Computed values

Bi2STe2, 2D form | PET-OMat-S (machine-learned potential) | lowest optical phonon at the zone centre (negative if imaginary): 34.39 cm⁻¹
ordered CuAl0.5Ga0.5O2 (#164), -1.6% isotropic strain within the (10-10) plane | GGA-PBE (remark: doubtful) | hole mass (harmonic mean over directions): 3.382 m_e
AgCuNi4Sb2 (#6) | AM05 | density of states within about 0.2 eV of the Fermi level: 0.596 states/eV per atom
ordered SrHf0.5Zr0.5O3 (#25), at 3 GPa | GGA-PBEsol | mean electron effective mass: 0.56 m_e
dimagnesium silicate (#164), at 7.5 GPa | GGA-PBE | volume: 10.2 Å³/atom; vs experiment: Mg2SiO4 (Pnma) at ambient pressure: volume 10.33 Å³/atom (298 K, diffraction)
KO8V4 (#8) | PBE+U | formation energy: -2.50 eV/atom
ordered Ga0.75Al0.25P (#156), uniaxially strained by +2% along [0001] | GGA-PBEsol | hole mass (harmonic mean over directions): 0.275 m_e | energy relative to the unstrained cell: 4.104 meV/atom | uniaxial stress, positive in tension: 3.342 GPa
ordered AlP0.25As0.75 (#115) | GGA-PBEsol | volume: 22.3 Å³/atom
Pb2SnS2Te (Immm) | LDA | formation energy: -0.45 eV/atom
HfO2 (P42/nmc), -3.6% biaxial strain in the (001) plane | GGA-PBEsol | lowest optical phonon at the zone centre (negative if imaginary): 119.5 cm⁻¹ | mean electronic relative permittivity: 5.140; vs experiment: unstrained HfO2 (phase not stated): electronic permittivity 4 (refractive index squared)
Cd3CoMn8O16 (#21) | r²SCAN | net magnetic moment: 0.11 μB/atom
KLaO6Ti2 (#123), -1.6% isotropic strain within the (001) plane | GGA-PBE | volume: 12.0 Å³/atom